First-principles data

ordered Ge0.75Si0.25 (space group No. 12), -0.8% biaxial strain parallel to (100) by Tersoff (force field) (remark: without LO-TO splitting) -> highest-frequency Γ mode without LO–TO splitting 496 1/cm
δ-YH2 (space group Fm-3m) by GGA-PBEsol (remark: without LO-TO splitting) -> highest-frequency Γ mode without LO–TO splitting 1115 1/cm
Fe2Mn (space group No. 164), -3% biaxial strain parallel to (0001) by DFT-LDA (remark: without LO-TO splitting) -> highest-frequency Γ mode without LO–TO splitting 298 1/cm
ordered BeZnS0.5Te1.5 (space group No. 8) by PET-OMAD-S (machine-learned potential) (remark: without LO-TO splitting) -> highest-frequency Γ mode without LO–TO splitting 547 1/cm
ReCaBa2S6 (space group No. 87) by PET-OMAD-S (machine-learned potential) (remark: without LO-TO splitting) -> highest-frequency Γ mode without LO–TO splitting 422 1/cm
SiO2 (space group No. 227), uniaxially strained by +1.2% along [111] by DFT-LDA (remark: without LO-TO splitting) -> highest-frequency Γ mode without LO–TO splitting 1176 1/cm [measured: unstrained SiO2 (rutile (stishovite), P42/mnm): highest zone-centre phonon = 967 cm⁻¹ (Raman scattering)]
SnTiSe4, free-standing 2D crystal by DFT-LDA (remark: without LO-TO splitting) -> highest-frequency Γ mode without LO–TO splitting 273 1/cm
W2GeSi3 (space group Cmmm), -3% uniaxial strain along [100] by SevenNet-0 (machine-learned potential) (remark: without LO-TO splitting) -> highest-frequency Γ mode without LO–TO splitting 345 1/cm
Ge3Sc2Se3Te3 (space group C2/m) by SevenNet-0 (machine-learned potential) (remark: without LO-TO splitting) -> highest-frequency Γ mode without LO–TO splitting 191 1/cm
WC-type WN, uniaxially strained by -1% along [1-100] by PET-OMat-S (machine-learned potential) (remark: without LO-TO splitting) -> highest-frequency Γ mode without LO–TO splitting 394 1/cm
K2IrF6 (space group P-3m1) by MACE-MPA-0 (machine-learned potential) (remark: without LO-TO splitting) -> highest-frequency Γ mode without LO–TO splitting 548 1/cm
NbZrHf2O8 (space group No. 25) by SevenNet-0 (machine-learned potential) (remark: without LO-TO splitting) -> highest-frequency Γ mode without LO–TO splitting 607 1/cm